Simulation summary

According to BLYP, BiAlO2S (P4mm) (remark: without LO-TO splitting) has a highest optical phonon frequency at Γ of 526 cm⁻¹. At the HISS level, Au2MnZrSe4 (Fmm2) shows a max. atomic spin moment m_s of 4.602 μB. According to HSE06, Cu2CaSiS3Se (Cm) has a theoretical smallest direct gap of 2.978 eV. According to SCAN+rVV10, In3GaSb2As2 (Cm) has a volume per atom of 29.6 Å3/atom. At the r²SCAN level, CsNa2CeCl6 (R3) shows a magnetization M of 0.10 μ_B/atom. According to r²SCAN, OsSi4P4 (P1) (uniaxial strain ε = +3% along [010]) has a volume per atom of 17.2 Å3/atom. At the MACE-MPA-0 (machine-learned potential) level, RbMgCuSe2 (Cmme) shows a heat of formation of -0.93 eV per atom. At the PET-OMat-S (machine-learned potential) level, YNiSi2 (Amm2) shows a volume per atom of 19.1 Å3/atom. At the LDA level, Sc8In (I4/mmm) shows a volume per atom of 22.3 Å3/atom. At the r2SCAN+D3(BJ)-ATM+SOC level, Cu2InGaTe4 (I-42m) (biaxial ε_∥ = +0.5%, (001) plane) shows a volume per atom of 28.5 Å3/atom. According to TPSS, Li3N (Pm-3m) (+1% uniaxial strain along [001]) has a theoretical E_g of 0.81 eV. In the lab, unstrained Li3N (P6/mmm) shows a band gap of 2.2 eV (300 K). According to LDA, Hf3Mg2 (R-3m) (remark: doubtful: it includes the strain energy of another functional's geometry) has a heat of formation of 0.23 eV per atom. According to MACE-MPA-0 (machine-learned potential), SrSiP (P4/nmm) has a volume per atom of 26.3 Å3/atom. At the MS2 level, InAl3P3Sb (P3m1) shows a theoretical smallest direct gap of 0.862 eV. At the SCAN level, RuMo3CN (Imm2) (remark: doubtful: it includes the strain energy of another functional's geometry) shows a heat of formation of -0.02 eV per atom. According to GGA-PBEsol, BeZnS2 (I-42d) has a heat of formation of -0.96 eV per atom. At the GGA-PBEsol level, In2Ga3N5 (I-4m2) (remark: without LO-TO splitting) shows a highest optical phonon frequency at Γ of 653 cm⁻¹. According to HSE06, Ta2VSiC4 (P3m1) has a lowest zone-centre optic mode frequency (negative when imaginary) of 73.67 cm⁻¹. At the SevenNet-l3i5 (machine-learned potential) level, monoclinic AlNbO4 (uniaxial strain ε = +3% along [010]) shows a volume per atom of 12.4 Å3/atom. According to GGA-PBEsol, Na2InScSeS3 (Pm) has a lowest zone-centre optic mode frequency (negative when imaginary) of 70.13 cm⁻¹. According to GGA-PBEsol, Sc3SeO2 (Immm) has a volume per atom of 13.9 Å3/atom. According to r²SCAN, YSc3O8 (Cm) (+1.6% biaxial strain in the (010) plane) has an a of 13.06 Å, a lattice parameter b of 3.404 Å, a lattice parameter c of 6.727 Å, a mass per unit volume of 4.303 g/cc, an average nearest-neighbour interatomic distance of 1.912 Å and a shortest Sc–neighbor distance in the first coordination shell of 2.071 Å. At the GGA-PBEsol level, CdHg2In3Sb3S3 (Cm) shows a transverse acoustic velocity v_T in polycrystalline form of 1.664 km s⁻¹ and an elastic-constant Debye temperature T_D of 178.8 K. At the HSE06 level, Na2SnGeCl6 (R3) (uniaxial strain ε = -0.5% along [1-100]) shows a theoretical smallest direct gap of 4.731 eV. According to HSE06, AuBiW2O8 (P-1) (remark: without LO-TO splitting) has a highest optical phonon frequency at Γ of 937 cm⁻¹. At the LDA level, Pb3CdS2Se2 (R3m) shows a heat of formation of -0.65 eV per atom. At the rev-vdW-DF2 level, ZrPt5Sb (P4/mmm) shows a volume per atom of 18.2 Å3/atom. According to HSEsol, Mg5CdPt4Au2 (I4/mmm) (P = 5 GPa) has a theoretical E_g of 0.00 eV. According to GFN1-xTB (tight binding), CaF2-type NiSi2 has a volume per atom of 15.0 Å3/atom. Measurements on it find a volume of 13.17 Å³/atom (diffraction). According to LDA, MgZnI2 (P63/mmc) has a conduction-band effective mass of 0.49 m_0. According to GGA-PBEsol, Mg2CdHg4Te7 (R3m) has a theoretical E_g of 0.00 eV. According to r²SCAN, Zr4V4Al3Ga (Amm2) has a volume per atom of 17.5 Å3/atom.